According to DFT-PBEsol, Bi1 Cu2 La1 O2 Se2 (space group P4mm, No. 99) (+1.5% biaxial strain in the (100) plane) has an E(ε) − E(0) of 3.529 meV atom⁻¹ and a ⟨σ∥⟩ (tension positive) of 2.161 GPa.
According to DFT-PBEsol, cubic perovskite BaZrO₃ (+2% uniaxial strain along [001], other dimensions held) has a static k value of 137.2. In the lab, unstrained BaZrO3 (cubic perovskite, Pm-3m) shows a static permittivity of 43.
At the GFN1-xTB (tight binding) level, Cd1 Pb3 Se3 Te1 (space group R3m, No. 160) (remark: without LO-TO splitting) shows a top zone-centre optical mode of 183 cm^-1.
According to DFT-PBEsol, Si1 Ti1 Zr1 (space group P6̄2m, No. 189) has an intrinsic resistivity at 300 K of 36.4 μΩ·cm.
According to DFT-PBEsol, Se4 Tl3 V1 (space group I4̄3m, No. 217) has a cell volume per atom of 28.1 Å^3/atom.
At the DFT-r2SCAN level, Cr2 La2 O3 Se2 (space group I4/mmm, No. 139) (remark: not the ground state) shows a mass density of 6.152 g cm⁻³, an average nearest-neighbor distance of 2.357 Å, a lattice parameter a of 4.111 Å, a cell parameter along the c axis of 18.77 Å and an average distance from the Se site to its 4 nearest neighbors of 2.750 Å.
At the DFT-HSE06 level, Co2 Pd1 Pt1 Si2 (space group P4mm, No. 99) (+0.75% uniaxial strain along [110]) shows a cell volume per atom of 12.4 Å^3/atom.
According to DFT-r2SCAN, Cs1 F5 Rb1 Sb1 (space group Amm2, No. 38) (-0.8% biaxial strain in the (100) plane) has an E(ε) − E(0) of 0.245 meV atom⁻¹ and a ⟨σ∥⟩ (tension positive) of -0.245 GPa.
At the DD-RSH-CAM+SOC level, SrAu2SiSSe3 (space group P1) shows a calculated band gap of 2.16 eV.
According to PET-OMat-S (machine-learned potential), Al1 La2 O6 Sc1 (space group R3̄, No. 148) has a lowest zone-center optical phonon frequency (negative if imaginary) of 55.72 cm^-1, a Tr(κL)/3 at 300 K of 2.689 W/(m·K), a phonon thermal conductivity perpendicular to the c-axis at 300 K of 2.458 W/(m·K), a lattice thermal conductivity in the c direction at 300 K of 3.150 W/(m·K) and an isotopically pure lattice thermal conductivity κ_pure at 300 K, averaged over x, y and z of 2.690 W/(m·K).
According to DFT-PBEsol, MgCdZn2S4 (space group I-42m) has a lowest zone-center optical phonon frequency (negative if imaginary) of 73.51 cm^-1, an average electronic part of the relative permittivity of 5.588, a n∞ (orientational average) of 2.364 and a ne − no of -0.003.
At the DFT-HSE06 level, HfPtPb (space group F-43m) (on the lattice of HfNiPb) shows a calculated direct band gap of 2.544 eV.
According to BEEF-vdW, Mo1 Nb1 W8 (space group P1̄, No. 2) has a density of electronic states g(E) within roughly 0.4 eV on either side of the Fermi level of 0.463 states/eV per atom and a mixing energy relative to W₄Mo and W₄Nb in the I4/m structure of -1.362 meV atom⁻¹.
At the PET-OMAD-S (machine-learned potential) level, zinc blende AlAs (space group F4̄3m, No. 216) shows a theoretical Vickers hardness (Hv, empirical model) of 5.518 GPa, a longitudinal wave speed cL in a polycrystal of 5.607 km/s, an aggregate shear-wave velocity VS of 3.145 km/s and an elastic-constant Debye temperature TD of 366.9 K. Experimentally, it has a Knoop hardness of 5 GPa, a longitudinal speed of sound of 5.7 km/s (approximate, derived from GaAs/AlAs superlattice line frequencies with elastic model, along growth axis, Raman folded acoustic phonons) and a Debye temperature of 417 K (sphalerite).
According to rVV10, B1 F1 Te1 (space group Amm2, No. 38) has an electron effective mass of 0.50 m0.
According to DFT-PBEsol, Ga1 In2 N1 Sb2 (space group P3m1, No. 156) has an enthalpy of formation of 0.20 eV per atom.
According to DFT-r2SCAN, Hg4 Se2 Te3 Zn1 (space group R3m, No. 160) (-3% biaxial strain in the (11-20) plane) has a calculated band gap of 0.00 eV.
At the DFT-r2SCAN level, Cd1 Sn1 Zn1 Zr1 (space group Pmmm, No. 47) shows a cell volume per atom of 19.8 Å^3/atom.
At the TM level, Pt3 Ta1 (space group Pm3̄m, No. 221) (on the lattice of TaRu3) shows a calculated band gap of 0.00 eV.
According to r2SCAN+SOC, TiPt2Ga (space group P63/mmc) has an enthalpy of formation of -0.88 eV per atom.
According to MS-PBEl, TiIrCoAl (space group F-43m) (at 4 GPa) has a cell volume per atom of 13.2 Å^3/atom.
According to PET-OMat-S+D3(BJ) (machine-learned potential), Br3 Cl1 H3 I2 Y3 (space group Cm, No. 8) (remark: without LO-TO splitting) has a top zone-centre optical mode of 1139 cm^-1.
According to PET-MAD-S 1.6 (machine-learned potential), Cd2 Ge1 Si1 Sr2 (space group P4mm, No. 99) has an enthalpy of formation of -0.46 eV per atom.
At the DFT-r2SCAN level, O4 Te1 Zn1 (space group P2/c, No. 13) (at 12 GPa) (remark: doubtful: two programs disagree under PBEsol) shows a calculated band gap of 1.69 eV.